trigonal As2F2O6Se (space group P-3, #147) / HSE06+D3 / calculated density 3.791 g/cc / avg. NN distance r_NN 1.711 Å / a 5.117 Å / c-axis lattice parameter 7.009 Å / average nearest-neighbor distance around As (CN = 4) 1.683 Å
rhombohedral ordered Mo1.5W1.5Pt (space group R32, #155) / GGA-PBEsol / calculated density 16.62 g/cc / avg. NN distance r_NN 2.558 Å / a 7.030 Å / c-axis lattice parameter 8.610 Å / mean distance between the tungsten site and the 14 closest atoms 2.889 Å
orthorhombic Bi2Sc3Se (space group Immm, #71) / r²SCAN / calculated density 7.031 g/cc / avg. NN distance r_NN 2.866 Å / a 4.094 Å / unit cell dimension b 5.872 Å / c-axis lattice parameter 12.41 Å / mean distance between the bismuth site and the 6 closest atoms 2.964 Å
KGaSSe (space group R3m) / r2SCAN+D3(BJ) / calculated density 4.079 g/cc / avg. NN distance r_NN 2.703 Å / a 3.739 Å / c-axis lattice parameter 44.35 Å / mean distance between the potassium site and the 4 closest atoms 3.170 Å
monoclinic CdPb2SSeTe (space group Cm, #8) / r²SCAN / calculated density 7.577 g/cc / avg. NN distance r_NN 2.943 Å / a 22.32 Å / unit cell dimension b 4.288 Å / c-axis lattice parameter 7.433 Å / conventional unit-cell parameter β 109.4 °
tetragonal CaGe2PtZn (space group I-4m2, #119) / GGA-PBEsol / calculated density 8.111 g/cc / avg. NN distance r_NN 2.627 Å / a 4.151 Å / c-axis lattice parameter 10.59 Å / mean distance between the zinc site and the 4 closest atoms 2.513 Å
tetragonal Rb2SnTe4Zn (space group I-42m, #121) / HSE / calculated density 4.934 g/cc / avg. NN distance r_NN 2.958 Å / a 8.958 Å / c-axis lattice parameter 7.259 Å / mean distance between the tin site and the 4 closest atoms 2.764 Å
rhombohedral ordered Mg0.25Hg0.5Zn0.25Te (space group R3m, #160) / r²SCAN / calculated density 6.239 g/cc / avg. NN distance r_NN 2.756 Å / a 4.552 Å / c-axis lattice parameter 44.55 Å / mean distance between the magnesium site and the 4 closest atoms 2.789 Å
tetragonal AlAs (space group P42/mnm, #136) / r²SCAN / calculated density 3.534 g/cc / avg. NN distance r_NN 2.440 Å / a 6.892 Å / c-axis lattice parameter 4.033 Å / closest interatomic contact involving aluminum 2.440 Å; vs experiment: AlAs (zincblende, F-43m): density = 3.76 g/cm³ (calculated from lattice parameter)
V4CN3 (space group Cmm2) / r²SCAN / calculated density 6.189 g/cc / avg. NN distance r_NN 2.059 Å / a 5.268 Å / unit cell dimension b 5.507 Å / c-axis lattice parameter 4.768 Å / mean distance between the vanadium site and the 6 closest atoms 2.064 Å
rhombohedral As2CaS4 (space group R-3m, #166) / rev-vdW-DF2 / calculated density 3.566 g/cc / avg. NN distance r_NN 2.620 Å / a 3.737 Å / c-axis lattice parameter 36.76 Å / mean distance between the arsenic site and the 6 closest atoms 2.634 Å
rhombohedral ordered Sn0.5Ge1.5O3 (space group R3, #146) / r2SCAN+rVV10 / calculated density 5.053 g/cc / avg. NN distance r_NN 1.933 Å / a 5.032 Å / c-axis lattice parameter 19.44 Å / average nearest-neighbor distance around Sn (CN = 3) 2.045 Å / average nearest-neighbor distance around Ge (CN = 3) 1.951 Å
monoclinic CdPbSe2 (space group C2/m, #12) / GGA-PBEsol / calculated density 7.845 g/cc / avg. NN distance r_NN 2.816 Å / a 7.167 Å / unit cell dimension b 12.49 Å / c-axis lattice parameter 7.136 Å / conventional unit-cell parameter β 108.3 °
TiSi3O8 (space group Cmmm) / r²SCAN / calculated density 4.262 g/cc / avg. NN distance r_NN 1.790 Å / a 6.011 Å / unit cell dimension b 6.116 Å / c-axis lattice parameter 5.514 Å / mean distance between the titanium site and the 6 closest atoms 1.923 Å
rhombohedral Ag2BaGa (space group R-3m, #166) / r²SCAN / calculated density 6.609 g/cc / avg. NN distance r_NN 2.875 Å / a 4.621 Å / c-axis lattice parameter 17.24 Å / mean distance between the silver site and the 6 closest atoms 2.778 Å
Mg2PdH4 (space group I4/mmm) / r²SCAN / calculated density 4.170 g/cc / avg. NN distance r_NN 1.827 Å / a 3.124 Å / c-axis lattice parameter 12.98 Å / mean distance between the magnesium site and the 8 closest atoms 2.113 Å
rhombohedral F8Na6Sr (space group R-3, #148) / r²SCAN / calculated density 3.022 g/cc / avg. NN distance r_NN 2.204 Å / a 9.422 Å / c-axis lattice parameter 8.095 Å / mean distance between the sodium site and the 7 closest atoms 2.499 Å
SrLa2O2F4 (space group I4/mmm) / HSE / calculated density 5.876 g/cc / avg. NN distance r_NN 2.354 Å / a 3.797 Å / c-axis lattice parameter 18.56 Å / mean distance between the oxygen site and the 9 closest atoms 2.799 Å
triclinic BiBr3CdCl3Rb (space group P1, #1) / GGA-PBEsol / calculated density 3.949 g/cc / avg. NN distance r_NN 2.751 Å / a 7.077 Å / unit cell dimension b 7.078 Å / c-axis lattice parameter 7.283 Å / mean distance between the bismuth site and the 6 closest atoms 2.788 Å
rock-salt NY (space group Fm-3m, #225), +1.5% uniaxial strain along [001] / HSE / calculated density 5.825 g/cc / avg. NN distance r_NN 2.433 Å / minimum first-shell distance around N 2.433 Å / longest N bond length in the first coordination shell 2.477 Å / average Poisson strain -0.308 %; vs experiment: unstrained NY (Fm-3m): density = 5.887 g/cm³ (X-ray)
Cu3As (space group P6322) / r²SCAN / calculated density 7.393 g/cc / avg. NN distance r_NN 2.418 Å / a 5.707 Å / c-axis lattice parameter 4.229 Å / mean distance between the arsenic site and the 6 closest atoms 2.418 Å; vs experiment: Cu3As (cubic, I-43d): density = 8 g/cm³
tetragonal ordered ZrVSn0.25Ge0.75 (space group I4mm, #107) / GGA-PBEsol / calculated density 7.326 g/cc / avg. NN distance r_NN 2.642 Å / a 5.276 Å / c-axis lattice parameter 14.74 Å / average nearest-neighbor distance around Sn (CN = 9) 2.757 Å / average nearest-neighbor distance around Ge (CN = 9) 2.696 Å
cubic GeLiRh2 (space group Fm-3m, #225) / r²SCAN / calculated density 9.419 g/cc / avg. NN distance r_NN 2.538 Å / a 5.860 Å / mean distance between the rhodium site and the 8 closest atoms 2.538 Å
trigonal CdSe3Zn2 (space group P3m1, #156) / r²SCAN / calculated density 5.381 g/cc / avg. NN distance r_NN 2.484 Å / a 4.097 Å / c-axis lattice parameter 20.38 Å / mean distance between the selenium site and the 4 closest atoms 2.525 Å
orthorhombic MoP4Ta2Ti (space group Pmm2, #25) / r²SCAN / calculated density 8.527 g/cc / avg. NN distance r_NN 2.498 Å / a 3.267 Å / unit cell dimension b 6.559 Å / c-axis lattice parameter 5.722 Å / mean distance between the titanium site and the 6 closest atoms 2.491 Å
orthorhombic IrPtSm (space group Imma, #74) / GGA-PBEsol / calculated density 16.33 g/cc / avg. NN distance r_NN 2.831 Å / a 5.355 Å / unit cell dimension b 5.358 Å / c-axis lattice parameter 7.623 Å / mean distance between the samarium site and the 16 closest atoms 3.182 Å
rhombohedral Cu4KP3 (space group R-3m, #166) / r²SCAN / calculated density 4.639 g/cc / avg. NN distance r_NN 2.395 Å / a 3.837 Å / c-axis lattice parameter 32.53 Å / first-shell ⟨d⟩ at the Cu site 2.313 Å
rhombohedral InLu2N5Sc2 (space group R3m, #160) / r²SCAN / calculated density 8.368 g/cc / avg. NN distance r_NN 2.303 Å / a 3.284 Å / c-axis lattice parameter 39.82 Å / mean distance between the lutetium site and the 6 closest atoms 2.338 Å
monoclinic BeSTe3Zn3 (space group Cm, #8) / r²SCAN / calculated density 5.248 g/cc / avg. NN distance r_NN 2.353 Å / a 8.219 Å / unit cell dimension b 8.253 Å / c-axis lattice parameter 7.059 Å / conventional unit-cell parameter β 125.0 °
orthorhombic AsCo (space group Pnma, #62) / r²SCAN / calculated density 8.481 g/cc / avg. NN distance r_NN 2.282 Å / a 5.269 Å / unit cell dimension b 3.441 Å / c-axis lattice parameter 5.782 Å / average nearest-neighbor distance around Co (CN = 10) 2.549 Å; vs experiment: density = 8.22 g/cm³ (300 K), a = 5.28 Å (orthorhombic MnP-type, 300 K, Pnma setting, powder XRD, on the paper's own axes)
monoclinic AlAsB3N3 (space group Pm, #6) / r²SCAN / calculated density 3.650 g/cc / avg. NN distance r_NN 1.609 Å / a 5.026 Å / unit cell dimension b 2.679 Å / c-axis lattice parameter 6.132 Å / conventional unit-cell parameter β 103.7 °
tetragonal Be2S4SeZn3 (space group I-4m2, #119) / r²SCAN / calculated density 3.884 g/cc / avg. NN distance r_NN 2.247 Å / a 3.692 Å / c-axis lattice parameter 26.43 Å / mean distance between the beryllium site and the 4 closest atoms 2.205 Å